Computed values

At the rSCAN level, the (001) surface of GeSi4 (C2/m) (8.3 Å film, hydrogen-capped) shows an IP of 5.27 eV.

According to DFT-PBEsol, a rutile TiO2(100) slab (P4_2/mnm) (film 4.6 angstroms in thickness) has an IP of 8.01 eV. Experimentally, TiO2 (P42/mnm) has an ionisation energy of 8.2 eV ((110) face).